DFT results

Measurements on UOS (P4/nmm) find a volume of 16.48 Å³/atom (diffraction). PET-OMat-S (machine-learned potential) gives UOS in P4/nmm a mean atomic volume of 16.2 Å³ per atom.

r2SCAN+D3(BJ) predicts that monoclinic ordered Sn1.5SiGe0.5N4 in Cm has a mean atomic volume of 10.9 Å³ per atom.

rev-vdW-DF2 predicts that hexagonal hafnium ditelluride in P6_3mc has a mean atomic volume of 30.4 Å³ per atom.

r2SCAN meta-GGA gives cubic Al2NiPt in Fm-3m a mean atomic volume of 13.1 Å³ per atom.

GFN1-xTB (tight binding) gives 2H-NbS2 in P63/mmc (-2% uniaxial strain along [11-20]) (remark: doubtful: this method may have relaxed the cell to another structure than the given one) a mean atomic volume of 15.6 Å³ per atom.

DFT (PBEsol) gives orthorhombic Pt8TaZr in Cmmm a mean atomic volume of 15.7 Å³ per atom.

Experimentally, unstrained GaAs (F-43m) has a volume of 22.59 Å³/atom (diffraction). r2SCAN meta-GGA predicts that SC16 gallium arsenide in Pa-3 (ε_[111] = -4.5%, uniaxial) has a mean atomic volume of 20.5 Å³ per atom.

vdW-DF3-opt2 gives hexagonal HfV4SiN2 in P-6m2 a mean atomic volume of 12.1 Å³ per atom.

SevenNet-l3i5 (machine-learned potential) gives tetragonal TiIn2FCl4 in P4/mmm a mean atomic volume of 27.8 Å³ per atom.

MACE-MPA-0 (machine-learned potential) gives orthorhombic BiIn3Au2Co10 in Pmmm a mean atomic volume of 14.3 Å³ per atom.

r2SCAN meta-GGA gives MgRhF6 in P3 a mean atomic volume of 12.1 Å³ per atom.

Measurements on C9H5N (P-1) at ambient pressure find a volume of 11.57 Å³/atom (173 K, diffraction). PET-OMat-S+D3(BJ) (machine-learned potential) predicts that triclinic C9H5N in P-1 (pressurized to 2 GPa) has a mean atomic volume of 9.6 Å³ per atom.